DFT results

At the HSEsol level, Hf2Mn3Ir (No. 166) (under biaxial strain of -3% in the (11-20) plane) (remark: not the ground state; doubtful) shows a strain energy of 31.27 meV/atom and an average in-plane stress (tensile positive) of -10.74 GPa.
According to MACE-MPA-0 (machine-learned potential), K3Na3O2S (Cm) has a volume of 25.0 Å^3/atom.
According to DD-r²SCANH, InGaAl3P5 (Imm2) has a calculated minimum direct band gap of 2.507 eV.
According to PET-MAD-S 1.6+D3(BJ) (machine-learned potential), LiNbIrIn (F-43m) has a Hill shear modulus of 68.08 GPa, a Young's modulus (Voigt–Reuss–Hill average) of 180.1 GPa, a C11 of 224.8 GPa, a C12 of 141.9 GPa, a C44 of 95.01 GPa and a Poisson's ratio (Voigt–Reuss–Hill average) of 0.323.
According to r²SCAN+SOC, PbGe5Si2 (No. 25) (remark: doubtful: it includes the strain energy of another functional's geometry) has an E_form of 0.12 eV atom⁻¹.
According to vdW-DF-cx, indium disilicate (No. 12) (+2% [001] uniaxial strain) has a volume of 12.3 Å^3/atom. Experiment gives unstrained In2Si2O7 (C2/m) a volume of 11.89 Å³/atom (300 K, diffraction).
According to optB88-vdW, TiNi2Pt2 (No. 12) has a calculated Eg of 0.00 eV.
According to vdW-DF2, K2AuF (No. 166) (remark: without LO-TO splitting) has a highest Γ-point phonon frequency of 178 1/cm.
According to DFT (r2SCAN), ordered Sn0.5Si0.5O2 (No. 65) (uniaxially strained by +2% along [001], zero transverse strain) has a strain energy of 5.877 meV/atom and a uniaxial stress (tension positive) of 9.812 GPa.
At the HLE17 level, ordered Mg0.75Cd0.25O (No. 12) shows an electron band mass of 0.35 m_0.
According to DFT (PBEsol), TiNbN2 (No. 141) has an electronic density of states near the Fermi level (within about 0.2 eV) of 0.439 states/eV per atom.
According to DFT (r2SCAN), Mg2Rh4GaSi (P4/mmm) has a volume of 13.5 Å^3/atom.
At the DFT (r2SCAN) level, yuanjiangite (AuSn) shows an E_form of -0.13 eV atom⁻¹. Experimentally, AuSn (P63/mmc) has a formation enthalpy of -0.16 eV/atom (nickel arsenide structure).
At the DFT (PBEsol) level, ordered Zn0.5Cd0.5I2 (No. 17) shows an electron band mass of 0.31 m_0.
At the MGGAC level, BeZn4S4Te (No. 160) (-1.2% [11-20] uniaxial strain) shows a calculated Eg of 1.20 eV.
At the DFT (r2SCAN) level, Zr2Sb (No. 139) shows a volume of 22.7 Å^3/atom.